- C14H12N2O4 in P-1, at p = 6 GPa: PET-OMAD-S+D3(BJ) (machine-learned potential) (remark: without LO-TO splitting) highest Γ-point phonon frequency 3166 cm^-1
- Ta3O8 in Pmma, -0.75% strain applied along the [010] axis: HSEsol mean atomic volume 13.1 Å3/atom [measured: unstrained Ta3O8 (Pmma): volume = 13.02 Å³/atom (diffraction)]
- tetragonal caesium superoxide, (001) in-plane biaxial strain of +2.4%, no out-of-plane cell relaxation: optB88-vdW frequency of the lowest Γ-point optical mode (negative values denote imaginary frequencies) 119.4 cm^-1
- Na2CdGeS4 in Pmn21: PBEsol median ħω of optical transitions 6.032 eV